Be₁₁SnSe₁₂ [P-31m] by HSE → calculated band gap 0.00 eV
Lu2Si2O7 [Fd-3m] by HSE → volume 9.8 Å³ per atom [observed: Lu2Si2O7 (C2/m): volume 12.51 Å³/atom (293 K, diffraction)]
V₁₆N₁₇ [P-6m2] by r²SCAN → bulk modulus 352 GPa
MgZnTeSe [R3m] by HSE → net moment 0.00 μB per atom
Cu₂₃ZnAs₇PoS₃₂ [P1] by r2SCANh → energy of formation -0.31 eV per atom
BaMgPd [P4/nmm] by GGA-PBEsol → shear modulus 15 GPa, Young's modulus 37 GPa
Pb₂TeO₅(001) surface [C2/c], against: water by band alignment (HSE06, as a correction to r2SCAN+rVV10) → margin for making hydrogen at pH 7 by HSE06 1.28 eV, margin for making oxygen at pH 7 by HSE06 0.84 eV, limiting margin for splitting neutral water by HSE06 0.84 eV
scheelite-type lutetium orthoarsenate by HSE → calculated least direct gap 5.82 eV
chalcopyrite lithium selenoindate(110) surface [I-42d], against: water by HSE06, as a correction to r2SCAN+rVV10 → ionisation energy by HSE06 6.60 eV, electron affinity by HSE06 3.88 eV
tungstia [I23] by r2SCAN+U → density 7.21 g/cm³, energy above competing phases -56 meV/atom [observed: WO3 (P21/c): density 7.16 g/cm³]
InAl3O6 [R3], interstitial H by SCAN → change of the cell's net moment with one H atom added 0.69 μB
Zn₅OF₄ [I4₁/amd] by r²SCAN → energy of formation -1.63 eV per atom
Ti30Nb6WN39 [P-31m] by r²SCAN → bulk modulus 286 GPa
tetradymite (Bi2Te2S) [R-3m] by HSE → calculated least direct gap 0.66 eV, calculated band gap with spin-orbit coupling 0.31 eV [observed: band gap 0.22 eV (polycrystal, from the Seebeck coefficient against temperature)]
Al₂Te₂Se [Cmc2₁] by r2SCAN+rVV10 → density 4.32 g/cm³, energy above competing phases 31 meV/atom, cohesive energy 3.69 eV/atom
W₁₅Ga [Pm-3m] by r²SCAN → net moment 0.00 μB per atom